First-principles data

Task: estimate the SevenNet-0 (machine-learned potential) result for CsCl-type NiAl.
Answer: volume 12.0 Å³ per atom
In experiments on it, the volume is 11.96 Å³/atom (diffraction).

Q: What does PET-OMAD-S+D3(BJ) (machine-learned potential) give for triclinic AgCdGaTe3 (P1) (Cm order with 71% unlike pairs)?
A: The volume is 30.3 Å³ per atom.

Q: What does r²SCAN give for orthorhombic Na2SiSe3 (Cmc2_1) (+1% biaxial strain in the (001) plane)?
A: The hole mass (harmonic mean over directions) is 1.055 m_e, the energy relative to the unstrained cell is 1.051 meV/atom and the mean in-plane stress, positive in tension is 0.604 GPa.

Task: estimate the HSE06+BSE result for BaHfPb2O6 (F-43m).
Answer: median energy of the optical transitions 6.714 eV

Task: estimate the DFT-LDA result for orthorhombic CdSnAs2 (Pmm2) (remark: doubtful: it includes the strain energy of another functional's geometry).
Answer: energy relative to the I-42d order 24.20 meV/atom

Q: What does GGA-PBEsol give for Zr3NbTi2Ge4 (Amm2) (+1.6% biaxial strain in the (100) plane, other dimensions held)?
A: The density of states within about 0.2 eV of the Fermi level is 0.841 states/eV per atom, the energy relative to the unstrained cell is 8.834 meV/atom and the mean in-plane stress, positive in tension is 5.045 GPa.

Task: estimate the PET-MAD-S 1.6 (machine-learned potential) result for cubic TaTiW2 (Fm-3m) (remark: without LO-TO splitting).
Answer: top optical phonon 240 cm⁻¹

Task: estimate the MACE-MPA-0 (machine-learned potential) result for tetragonal Ti4MnPd3 (P4/mmm).
Answer: shear modulus (Hill average) 45.65 GPa, Young's modulus (Hill average) 124.5 GPa, elastic constant C11 203.2 GPa, elastic constant C12 105.8 GPa, elastic constant C13 135.5 GPa and elastic constant C33 215.5 GPa

Task: estimate the OFR2 result for MgSn2As2 (R-3m).
Answer: calculated band gap 0.00 eV

Q: What does BEEF-vdW give for Nb8CuNi3Ga12 (R-3m) (on the lattice of Nb8CuNi3Al12)?
A: The density of states within about 0.4 eV of the Fermi level is 0.497 states/eV per atom.

Q: What does mBJ give for chalcopyrite-type CuPN2 (-2.4% uniaxial strain along [001])?
A: The mean electron mass is 0.43 electron masses.

Q: What does rev-vdW-DF2 give for monoclinic In3GaSe3S (Cm) (-1% biaxial strain in the (100) plane)?
A: The mean electron mass is 0.10 electron masses.

Task: estimate the PET-OMat-S (machine-learned potential) result for Ni4BSi (P4/mmm).
Answer: elastic constant C44 40.22 GPa, Poisson's ratio (Hill average) 0.357, longitudinal speed of sound in a polycrystal 6.303 km/s, transverse speed of sound in a polycrystal 2.972 km/s and elastic Debye temperature 448.7 K

Q: What does PET-MAD-S 1.6 (machine-learned potential) give for hexagonal LaLi3Al2 (P6/mmm)?
A: The lowest optical phonon at the zone centre (negative if imaginary) is 62.63 cm⁻¹.

Q: What does r²SCAN give for tetragonal NiPdAuZn3 (I4/mmm) (+1.5% biaxial strain in the (110) plane, other dimensions held)?
A: The density of states within about 0.4 eV of the Fermi level is 0.316 states/eV per atom, the energy relative to the unstrained cell is 5.926 meV/atom and the mean in-plane stress, positive in tension is 4.506 GPa.

Task: estimate the r²SCAN result for rhombohedral CsCrTe2 (R3m) (-1% biaxial strain in the (0001) plane).
Answer: hole mass (harmonic mean over directions) 0.672 m_e, largest spin moment on one atom 3.379 μB, energy relative to the unstrained cell 1.521 meV/atom and mean in-plane stress, positive in tension -0.722 GPa

Task: estimate the r²SCAN result for rhombohedral Ti2Co3Ag2 (R3m).
Answer: energy of formation 0.22 eV per atom

Q: What does r²SCAN give for monoclinic Ti6VAl5 (P2/m)?
A: The volume is 15.9 Å³ per atom.

Q: What does HSE give for orthorhombic W2MoCo3 (Pmm2) (-2.4% biaxial strain in the (010) plane)?
A: The energy relative to the unstrained cell is 17.12 meV/atom and the mean in-plane stress, positive in tension is -8.864 GPa.

Task: estimate the r2SCAN+SOC result for tetragonal Sc2Ag2Cu2InSn (P-4m2).
Answer: energy of formation -0.32 eV per atom

Q: What does LDA+U give for triclinic MnC18N5H16O4 (P-1) (+1.5% uniaxial strain along [001])?
A: The largest spin moment on one atom is 3.717 μB.

Task: estimate the MS-B86bl result for orthorhombic Mo3NbCN2 (Imm2) (remark: doubtful: it includes the strain energy of another functional's geometry).
Answer: energy of formation -0.26 eV per atom

Task: estimate the PBEsol+U result for Bi2RuAlO6 (R-3m).
Answer: density of states within about 0.2 eV of the Fermi level 0.325 states/eV per atom, spin polarisation near the Fermi level -87.97 % and largest spin moment on one atom 0.792 μB

Task: estimate the HSE result for monoclinic NiAg5In4 (C2/m) (+2.4% biaxial strain in the (001) plane).
Answer: volume 21.4 Å³ per atom